Task: estimate the DFT-r2SCAN result for trigonal TaNbCN (space group P3m1, #156) (-2.4% uniaxial strain along [0001]).
Answer: mean atomic volume 11.0 Å³/atom

Q: What does DFT-PBE give for TaHfC2 (space group P-3m1)?
A: The N(E) within ~0.2 eV of EF is 0.290 states/eV per atom, the Fermi velocity averaged over the Fermi surface is 5.967 10⁵ m/s, the isotropically averaged Drude plasma energy is 4.897 eV, the in-plane Drude plasma frequency is 4.916 eV, the ωp ∥ c is 4.859 eV and the (ρλ)_avg over directions is 13.06 10⁻¹⁶ Ω m².

Task: estimate the DFT-PBEsol result for orthorhombic HfNb3O8 (space group Immm, #71) (-2.4% biaxial strain in the (001) plane).
Answer: N(E) within ~0.4 eV of EF 0.464 states/eV per atom, E_strained − E_unstrained 25.23 meV atom⁻¹ and mean in-plane stress (negative in compression) -14.99 GPa

Q: What does rev-vdW-DF2 give for monoclinic HfSi5N8 (space group Pm, #6) (remark: doubtful: it includes the strain energy of another functional's geometry)?
A: The formation energy is -1.21 eV/atom.

Task: estimate the DFT-PBEsol result for trigonal V4Al2CO (space group P-3m1, #164).
Answer: mean atomic volume 11.4 Å³/atom

Q: What does PET-OMAD-S+D3(BJ) (machine-learned potential) give for NaCl-type sodium iodide (+0.5% biaxial strain in the (111) plane)?
A: The mean atomic volume is 30.7 Å³/atom.
Experiment gives unstrained NaI (Fm-3m) a volume of 33.90 Å³/atom (diffraction).

Q: What does DFT (LDA) give for ScBa2TaO6 (space group P4/mmm)?
A: The CBM effective mass is 0.54 m₀.

Task: estimate the DFT-PBE result for tetragonal ordered Ba0.5Sr0.5RuO3 (space group P4/mmm, #123) (-4.5% biaxial strain in the (001) plane).
Answer: N(E) within ~0.2 eV of EF 0.702 states/eV per atom, E_strained − E_unstrained 49.82 meV atom⁻¹ and mean in-plane stress (negative in compression) -12.44 GPa

Task: estimate the WC result for Heusler MnPd2Ge (+3% biaxial strain in the (001) plane).
Answer: N(E) within ~0.2 eV of EF 0.596 states/eV per atom, Fermi velocity averaged over the Fermi surface 4.725 10⁵ m/s, spin polarisation of the electronic states near the Fermi level -18.74 % and maximum local spin moment 3.747 μ_B

Task: estimate the DFT-PBEsol result for monoclinic NbMoCN (space group C2, #5) (-2% biaxial strain in the (001) plane).
Answer: maximum distance from C to its first-shell neighbors 2.246 Å and lattice strain Δd/d0 of the (001) planes 1.363 %

Task: estimate the DFT-PBEsol result for orthorhombic ordered Ba0.5Sr0.5ZrO3 (space group Amm2, #38).
Answer: unit-cell edge length a 8.318 Å, b-axis length 5.884 Å, cell parameter along the c axis 5.898 Å, crystallographic density Dx 5.792 g/cm3, mean nearest-neighbor separation 2.212 Å and shortest O nearest-neighbour distance 2.057 Å

Task: estimate the DFT-PBEsol result for orthorhombic ordered In0.5Ga0.5P0.5As0.5 (space group I2_12_12_1, #24) (-0.5% uniaxial strain along [010]).
Answer: mean atomic volume 23.9 Å³/atom